DFT results

tetragonal MoHfO5 (I4mm), at 5 GPa | GGA-PBEsol | dilatation ΔV/V: -3.678 %
Ge5SnO6, 2D form | r²SCAN (remark: doubtful) | electron affinity χ: 2.6 eV
WSeS (P-3m1), +2.4% uniaxial strain along [1-100], other dimensions held | PET-OMat-S+D3(BJ) (machine-learned potential) | strain-induced change in total energy: 6.786 meV/atom | σ (uniaxial, tension positive): 4.745 GPa
tetragonal InSc2N3 (I4/mmm) | LDA | lowest optical-branch frequency at the BZ center (negative for an imaginary mode): 134.5 cm^-1
orthorhombic SnTi2Ca3O9 (Amm2) | MACE-MPA-0 (machine-learned potential) | cell volume per atom: 15 Å3/atom
InYTe2Cl2, 2D form, both in-plane lattice constants changed by +4.8% | revPBE | calculated band gap Eg: 1.9 eV
NbPI (P-6m2), +1.5% biaxial strain in the (0001) plane | LDA | electronic DOS in a window of about ±0.2 eV centered on the Fermi energy: 1.097 states/eV per atom
SnSi7C8 (P3m1), -0.8% biaxial strain in the (0001) plane | PET-OMAD-S (machine-learned potential) | cell volume per atom: 11 Å3/atom
trigonal Sn3MoSe8 (P-3m1) | LDA (remark: doubtful: it includes the strain energy of another functional's geometry) | formation enthalpy: -0.3 eV per atom
trigonal GeSc4Te7 (P-3m1) | GGA-PBE | electron band mass: 0.58 m_0
NiClI, 2D form | rSCAN (remark: doubtful) | ionisation energy: 5.2 eV
WC-type molybdenum phosphide, +1.2% (0001) biaxial strain | optB88-vdW | electronic DOS in a window of about ±0.2 eV centered on the Fermi energy: 0.446 states/eV per atom | mean carrier speed at the Fermi energy: 5.539 10⁵ m/s | mean in-plane stress (negative in compression): 4.064 GPa
stannite copper cadmium germanium selenide, -3.6% (001) biaxial strain | PET-OMAD-S (machine-learned potential) | cell volume per atom: 22 Å3/atom
CaZrO3 (P4mm) | GGA-PBEsol (remark: doubtful: the cell is unstable against strain in DFT) | elastic constant C11: 239.7 GPa | elastic constant C12: 58.86 GPa | elastic constant C13: 94.56 GPa | elastic constant C33: 139.3 GPa | elastic constant C44: -9.80 GPa
monoclinic HfGeSiO6 (P2) | GGA-PBEsol | calculated Eg^dir: 4.657 eV
trigonal GaIn3Te4 (P3m1), -2% (0001) biaxial strain | HSE06@PBE | calculated Eg^dir: 1.189 eV
SbTaC2, 2D form | GGA-PBEsol | average in-plane Young's modulus of the sheet: 139.7 N/m
orthorhombic GeSiO4 (Cmmm), uniaxial strain ∥ [100]: +1.6%, transverse dimensions constant | GLLB-SC | calculated Eg^dir: 5.208 eV
La2GaAlO6 (R-3) | GGA-PBE (remark: doubtful) | harmonic mean of the directional hole effective masses: 1.662 m_0
cubic Sn3Y | r²SCAN (remark: doubtful) | electronic DOS in a window of about ±0.4 eV centered on the Fermi energy: 0.445 states/eV per atom
hexagonal TiSiO4 (titanium orthosilicate) (P6_3mc) | LDA+U | electron band mass: 3.07 m_0
hexagonal Pd2Si (palladium silicide) (P6_3/mmc), at 6 GPa | r²SCAN | cell volume per atom: 14 Å3/atom; vs experimental value: Pd2Si (P-62m) at ambient pressure: volume = 13.94 Å³/atom (diffraction)
trigonal V2SSe3 (P3m1), +2% (0001) biaxial strain | LDA | electronic DOS in a window of about ±0.2 eV centered on the Fermi energy: 0.665 states/eV per atom | spin polarization near the Fermi level: -26.23 % | maximum local spin moment: 0.779 μ_B | mean in-plane stress (negative in compression): 3.622 GPa
In4TeSeS2, 2D form | GGA-PBEsol | electron band mass: 0.20 m_0
trigonal V2Nb3Ta3N8 (P3m1), uniaxial [11-20] strain of -1% | MACE-MPA-0 (machine-learned potential) | cell volume per atom: 10 Å3/atom
CaF2-type nickel disilicide, uniaxial strain ∥ [110]: -3%, transverse dimensions constant | GFN1-xTB (tight binding) | lowest optical-branch frequency at the BZ center (negative for an imaginary mode): 187.0 cm^-1
hexagonal Ti3B2Si (P6_3/mmc) | PET-MAD-S 1.6 (machine-learned potential) | elastic constant C44: 132.6 GPa
rock-salt scandium phosphide | GGA-PBE | electronic DOS in a window of about ±0.2 eV centered on the Fermi energy: 0.129 states/eV per atom | Drude ħω_p (rms average over x, y and z): 3.190 eV | orientation-averaged ρλ product: 36.16 10⁻¹⁶ Ω m²
rock-salt barium telluride, uniaxial [001] strain of +1.2% | r²SCAN | strain-induced change in total energy: 1.321 meV/atom | σ (uniaxial, tension positive): 0.783 GPa
orthorhombic VTi2WO8 (Cmm2) | GGA-PBEsol | net magnetization: 0.2 μ_B/atom
tetragonal ZnPbTe2 (P-4m2), lattice fixed to that of HgZnTe2 | LDA | lowest optical-branch frequency at the BZ center (negative for an imaginary mode): -41.17 cm^-1
LiAgS2 (Pnnm) | GGA-PBEsol | calculated Eg^dir: 0.808 eV